Calculated properties

We ran r2SCAN on CaSn2Se3 in P-3m1 and found that its computed smallest direct gap is 0.546 eV.

We ran mTASK on Mg2 N4 Si1 Sn1 in I-42m and found that its me* is 0.27 m0.

We ran PBEsol+DMFT on Ca2RuZn3 in R-3m and found that its long-time d-shell moment in the paramagnet (maximum over sites) is 0.078 μ_B, its max. d-shell μ_inst is 1.324 μ_B and its mass enhancement factor is 1.054.

When Rb2KIrCl6 in I4/m is calculated with PET-MAD-S 1.6 (machine-learned potential), the formation energy is -1.67 eV/atom.

We ran r2SCAN-L on As3 La4 Pt4 Sb1 in Imm2 (remark: doubtful: it includes the strain energy of another functional's geometry) and found that its formation energy is -1.35 eV/atom.

When GaAl4Sb5 in I-4m2 is calculated with PBEsol, the computed energy band gap is 0.82 eV. When Al0.8Ga0.2Sb (alloy, F-43m) is measured, the band gap is 1.49 eV (300 K, cast ingot, p-type 8.6e17 to 2.8e18 cm-3, optical).

We ran PBEsol on AgInTe2 in P-4m2 and found that its energy difference ΔE with respect to the I-42d phase is 9.43 meV atom⁻¹.

We ran rev-vdW-DF2 on SrAgSn in P63/mmc and found that its cell volume per atom is 28.1 A^3/atom.

We ran r2SCAN on S1 Ta1 in Cm and found that its computed energy band gap is 0.00 eV.

We ran HSEsol on EuGe2-type BaSi2 (+1.5% isotropic strain within the (10-10) plane) and found that its cell volume per atom is 25.3 A^3/atom. As measured, unstrained BaSi2 (P-3m1) has a volume of 25.20 Å³/atom (diffraction).

When ZrGe2O6 in P-31m is calculated with r2SCAN+D3(BJ), the cell volume per atom is 10.4 A^3/atom.

We ran HSE06 on Hg4 S1 Se2 Te1 in P-4m2 and found that its computed energy band gap is 0.00 eV.

We ran r2SCAN+rVV10 on Ga2 Te5 in Cmc21 and found that its cell volume per atom is 32.3 A^3/atom.

When C4 Ge1 Pb2 Si2 Sn1 in P1 (-1% [001] uniaxial strain) is calculated with LAK, the computed energy band gap is 1.06 eV.

We ran rev-vdW-DF2 on As4 Se3 in R-3m (+0.75% [1-100] uniaxial strain) and found that its E_strain is 0.259 meV atom⁻¹ and its uniaxial tensile stress (negative in compression) is 0.537 GPa.

When As1 Ba8 Sb3 in Amm2 is calculated with WC (remark: doubtful: it includes the strain energy of another functional's geometry), the mixing energy relative to Ba2As and Ba2Sb in the I4/mmm structure is 8.318 meV atom⁻¹.

We ran HSE06 on loellingite FeAs2 and found that its computed smallest direct gap is 1.627 eV.

We ran PBEsol+DMFT on Ga2 Ni1 S4 in C2/m (-3% [010] uniaxial strain) and found that its computed energy band gap is 1.30 eV. In experiments on unstrained Ga2 Ni1 S4 (trigonal layered, P-3m1), the optical gap is 1.5 eV (single crystal, reflectance with Kramers-Kronig analysis).

We ran r2SCAN on B1 In3 Sb4 in I-42m and found that its minimum optical phonon frequency ω_min at the Γ point (imaginary modes negative) is 47.51 cm-1.

We ran rSCAN on CuAu-ordered CuAlS2 (remark: doubtful: it includes the strain energy of another functional's geometry) and found that its formation energy is -0.98 eV/atom.

We ran HSEsol on FrCs3I4 in Cmmm (on the lattice of FrCs3Br4) and found that its computed energy band gap is 4.91 eV.

We ran HSE06 on NaZn4As3 in R-3m (remark: doubtful) and found that its computed smallest direct gap is 0.712 eV.

We ran HSE06 on RbGeP in R3m and found that its computed smallest direct gap is 1.377 eV.

We ran AK13 on Pb5 S3 Te2 in C2/m (remark: doubtful) and found that its me* is 0.24 m0.

When Ca1 Ir2 Sc1 Ta1 in I-4m2 is calculated with PET-MAD-S 1.6 (machine-learned potential), the elastic tensor component C44 is 17.46 GPa, the VRH Poisson's ratio is 0.376, the longitudinal wave speed cL in a polycrystal is 3.925 km/s, the transverse sound velocity vt of the polycrystalline aggregate is 1.749 km/s and the θD from elastic constants is 213.1 K.

When Pd5 Ta1 in C2/m is calculated with r2SCAN+rVV10, the cell volume per atom is 14.9 A^3/atom.

When Bi3 In4 Sb1 in P-43m is calculated with PET-OMAD-S (machine-learned potential), the cell volume per atom is 37.1 A^3/atom.

We ran LAK on Hf1 Mo2 O1 in Cmmm and found that its electronic density of states near the Fermi level (within about 0.2 eV) is 0.617 states/eV per atom and its average Fermi velocity is 4.015 10⁵ m/s.

When Au1 Cu1 Mg1 Ti1 in F-43m is calculated with LDA, the electronic density of states near the Fermi level (within about 0.2 eV) is 0.578 states/eV per atom and the average Fermi velocity is 3.591 10⁵ m/s.

We ran PBEsol on La7 Se12 Y1 in C2 and found that its transverse sound velocity vt of the polycrystalline aggregate is 1.896 km/s and its θD from elastic constants is 196.0 K.

We ran HISS on Mn1 Sn1 in P6/mmm (remark: doubtful) and found that its cell volume per atom is 23.2 A^3/atom.

When Ge1 Ir1 in P213 is calculated with HISS, the VRH Poisson's ratio is 0.380, the longitudinal wave speed cL in a polycrystal is 4.702 km/s, the transverse sound velocity vt of the polycrystalline aggregate is 2.071 km/s and the θD from elastic constants is 288.1 K. When Ge1 Ir1 (Pnma) is measured, the Debye temperature is 160 K (polycrystal, calorimetric, T^3 term of normal-state low-temperature heat capacity).